Simulation summary

Compound	Space group	Case	Method	Remark	Result	experiment
AgMg<sub>2</sub>InSe<sub>4</sub>	#121	-	MPB, on r2SCAN+rVV10 with the gap of HSE06	-	minimum pitch between two waveguides at 1550 nm 1781 nm	-
Lu11Sn10	I4/mmm	-	r2SCAN, from the optical spectrum	-	intraband plasma frequency 1.67 eV	-
MgCuSn	F-43m	-	r2SCAN meta-GGA	-	mass density 5.83 g cm⁻³; decomposition energy ΔE<sub>d</sub> (compound minus competing phases) -34 meV per atom; E<sub>coh</sub> 3.13 eV per atom; N(E<sub>F</sub>) 0.32 per eV per atom	-
Zr3Rh5	Cmcm	(001) surface	r2SCAN meta-GGA	-	surface energy per unit area 2.12 J m⁻²	-
ZrMn6Ga2Sn4	P6/mmm	(10-11) surface	r2SCAN meta-GGA	-	E<sub>vac</sub> − E<sub>F</sub> 4.37 eV	-
Sr<sub>4</sub>GaON<sub>3</sub>	#61	-	r2SCAN meta-GGA	-	atomic volume 17.7 Å³/atom	volume = 18.52 Å³/atom (150 K, diffraction)
Sc<sub>6</sub>SbSe<sub>4</sub>	#63	-	r2SCAN meta-GGA	-	modulus of elasticity in shear 37 GPa; Young's modulus E 96 GPa	-
YScS<sub>2</sub>	#166	-	anisotropic Eliashberg theory in r2SCAN	-	anisotropic Eliashberg T<sub>c</sub> (r2SCAN) 6.8 K	-
BaLu<sub>2</sub>O<sub>4</sub>	#62	temperature: 300, grain: 20, mass of: O, mass: 60.0	Boltzmann equation in r2SCAN, with O's mass set to 60	-	relative coherence contribution to the lattice thermal conductivity at 300 K (BTE, r2SCAN, one element's mass changed) 9.00 %; r2SCAN BTE 4ph share of heat-carrying phonon scattering at T = 300 K with mass substitution on one element 5.5 %; κ-weighted median phonon MFP at 300 K with mass substitution on one element (Boltzmann transport, r2SCAN meta-GGA) 21.6 nm; κ<sub>ph</sub>,a (300 K, r2SCAN BTE, modified mass for one atomic species) 3.16 W/m·K; b-direction κ<sub>ph</sub> at 300 K from the Peierls–Boltzmann equation at the r²SCAN level, with one element assigned a different atomic mass 6.56 W/m·K; κ<sub>L</sub> along c at 300 K (r2SCAN BTE, mass of one atomic species changed) 2.83 W/m·K	-
MgRh<sub>2</sub>Ge<sub>2</sub>O<sub>8</sub>	#44	-	r2SCAN+U	-	B<sub>0</sub> 153 GPa	-
Hf<sub>2</sub>MoCr<sub>3</sub>	#166	-	r2SCAN+rVV10	-	total magnetic moment per atom 0.00 μB/atom	-
Ti2InN	P63/mmc	-	r2SCAN meta-GGA	-	r2SCAN pairing gap variation over the Fermi surface, with spin-orbit correction if any 119 %; clean-limit λ<sub>L</sub> (r2SCAN, SOC-corrected where applicable) 70 nm; ξ<sub>0</sub> (clean limit, r2SCAN + any SOC correction) 327 nm; λ⟨ω²⟩ (r2SCAN, with any SOC correction) 537 meV²; r2SCAN logarithmically averaged phonon energy ħω_log, with the spin-orbit coupling correction if any 27.7 meV	-
Nb<sub>6</sub>AlSb	#200	-	r2SCAN meta-GGA	-	ΔH<sub>f</sub> -0.29 eV per atom	-
KZn(CO3)F	P-6c2	-	HSE06 hybrid DFT	-	calculated minimum direct band gap 6.33 eV	-
NbRuSb half-Heusler	-	-	r2SCAN meta-GGA	-	λ (r2SCAN, 0.1 holes/atom) 0.27; logarithmic average phonon frequency ω<sub>log</sub> at 0.1 holes per atom in r2SCAN 20.0 meV; r2SCAN superconducting transition temperature from anisotropic theory with 0.1 holes per atom 0.0 K; SC transition temperature (r2SCAN, hole-doped, 0.1 h⁺/atom) 0.0 K	-
thortveitite (Sc2Si2O7)	C2/m	(110) surface	r2SCAN meta-GGA	-	surface energy per unit area 1.04 J m⁻²	-
Al<sub>3</sub>BC<sub>3</sub>	#194	-	r2SCAN meta-GGA	-	ΔH<sub>f</sub> -0.21 eV per atom	-
InTeS	P21/c	-	HSEsol	-	calculated band-gap energy 0.53 eV	-
Cs<sub>2</sub>Zn<sub>3</sub>SnP<sub>4</sub>	#8	-	r2SCAN+rVV10	-	r2SCAN phonon thermal conductivity in the a direction at 300 K from Boltzmann transport theory 1.30 W/m·K; lattice thermal conductivity along the b axis at 300 K (BTE, r2SCAN) 2.81 W/m·K; κ<sub>L</sub>,c(300 K) from DFT (r2SCAN) + phonon BTE 2.05 W/m·K; r2SCAN BTE mean free path Λ<sub>50</sub> at 50% thermal conductivity accumulation at 300 K 26.0 nm; isotope-pure κ<sub>ph</sub> at T = 300 K, averaged over directions (BTE, r2SCAN) 2.03 W/m·K; fractional four-phonon contribution to the inverse lifetime of heat-carrying phonons at 300 K from Boltzmann transport theory at the r2SCAN level 16.0 %	-
ordered Zr<sub>0.5</sub>Ti<sub>0.5</sub>Te<sub>2</sub>	#10	-	r2SCAN+rVV10, for the best-conducting or the mean polarisation	above a zero of ε1 at 0.49 eV that is too damped to count	lowest plasmon energy (best-conducting or mean polarization) 17.31 eV	-
Zn<sub>5</sub>In<sub>2</sub>Te<sub>8</sub>	#119	-	phonons at Γ and the response to a field (r2SCAN+rVV10)	-	static dielectric constant ε<sub>s</sub> (AMSET input) 11.7; effective PO phonon energy ħω_PO 19 meV	-
Be<sub>2</sub>Ge<sub>2</sub>AsP<sub>3</sub>	#5	temperature: 300, carriers: holes, doping: 19	r2SCAN's bands with HSE06's correction to the gap (with spin-orbit coupling)	-	calculated SOC-corrected band gap 1.42 eV	-
RbHfTe<sub>2</sub>	#166	NSP calculation	r2SCAN meta-GGA	-	mass density 6.62 g cm⁻³; E<sub>coh</sub> 3.96 eV per atom; N(E<sub>F</sub>) 0.532 per eV per atom	-
ABW-type RbAlSiO<sub>4</sub>	-	-	r2SCAN with the gap of HSE06, with independent particles	-	k<sub>film</sub>(365 nm) 0.00; n<sub>film</sub>(365 nm) 1.56	-